Simulation summary

HSE06@PBE run on GeSi2O6 [C2, no. 5], +1.5% uniaxial strain along [010] finished: calculated smallest direct gap = 6.682 eV
HSE06@PBE run on ordered Cd0.25Zn0.75Se [Amm2, no. 38] finished: calculated smallest direct gap = 2.030 eV [expt.: Cd0.25Zn0.75Se (alloy, F-43m): band gap 2.46 eV (film, 15 K, photoluminescence)]